First-principles data

r²SCAN run on monoclinic CaAl2F8 (space group P2_1/m) finished: bulk modulus = 64 GPa
r²SCAN run on tetragonal MnCu (space group P4/mmm) finished: bulk modulus = 116 GPa
r2SCAN+rVV10 run on Ba2Ag2PbBi2Te4 (space group P-3m1) finished: bulk modulus = 39 GPa
r²SCAN run on rhombohedral Sc7HfO4N4 (space group R-3m) finished: bulk modulus = 205 GPa
GGA-PBEsol run on tetragonal CrTiNb8O7 (space group P4/mmm) finished: bulk modulus = 238 GPa
r²SCAN run on monoclinic Ca3YTiNb3O12 (space group Pc) finished: bulk modulus = 180 GPa
r²SCAN run on KTcO(AsO4) (space group Pna21) finished: bulk modulus = 77 GPa
GGA-PBEsol run on hexagonal ZrTiVMn3 (space group P6_3mc) finished: bulk modulus = 207 GPa
r²SCAN run on VMn2 (space group I4/mmm) finished: bulk modulus = 95 GPa
r²SCAN run on rhombohedral Bi3RhZrIr3O14 (space group R-3m) finished: bulk modulus = 213 GPa
r2SCAN+U run on orthorhombic AlVO(BO3) (space group Pnma) finished: bulk modulus = 177 GPa
r²SCAN run on rhombohedral Sc2V6Ru16ZnGe3Sb4 (space group R-3m) finished: bulk modulus = 228 GPa
r2SCAN+U run on rhombohedral Ni3Mn2GeO8 (space group R3m) finished: bulk modulus = 180 GPa
r2SCAN+rVV10 run on orthorhombic PbInTeI (space group Pmm2) finished: bulk modulus = 21 GPa
r2SCAN+U run on MgFe4O5 (space group P-1) finished: bulk modulus = 170 GPa [measured: Mg0.2Fe0.8O (alloy, NaCl-type cubic, Fm-3m): bulk modulus = 148 GPa (300 K, hydrostatic static compression)]
r²SCAN run on monoclinic Cu4Ti3O8 (space group P2/c) finished: bulk modulus = 108 GPa
r²SCAN run on orthorhombic FeAsTe (space group P2_12_12) finished: bulk modulus = 119 GPa
r2SCAN+rVV10 run on tetragonal AgMn2AlTe4 (space group I-4) finished: bulk modulus = 46 GPa
r2SCAN+U run on orthorhombic MnFe3In3GaO12 (space group Cmcm) finished: bulk modulus = 187 GPa
r2SCAN+rVV10 run on Pd4Ag2Hg8Cd4S3 (space group P-4m2) finished: bulk modulus = 76 GPa
r²SCAN run on orthorhombic K2BaBi3MnFe5O15 (space group Pmmn) finished: bulk modulus = 124 GPa
r²SCAN run on 2H-BaMnO3 (space group P6_3/mmc) finished: bulk modulus = 94 GPa
r²SCAN run on monoclinic NiRhSe4 (space group P2_1/c) finished: bulk modulus = 92 GPa
r2SCAN+U run on Bi2Mo2O7 (space group Cc) finished: bulk modulus = 114 GPa